Compound; Space group; System; Theory; Result; observed
SnPbO3; Pm-3m; -; DFT (LDA); calculated band gap Eg 0.00 eV; SnPbO3 (Fd-3m): band gap = 2.8 eV (powder, UV-vis diffuse reflectance)
VMoSi4; Cmmm; -; DFT-PBEsol; "density of states within about 0.2 eV of the Fermi energy 0.350 states/eV per atom; shear modulus (VRH average) 162.2 GPa; VRH-averaged elastic modulus E 384.0 GPa"; -
TaNbO5; Pmn21; -; HSE06@PBE; calculated minimum direct band gap 4.773 eV; -
antifluorite Mg2Si; -; same cell size and shape as Mg2Ge; TPSS; calculated band gap Eg 0.17 eV; unstrained Mg2Si (Fm-3m): band gap = 0.78 eV (0 K)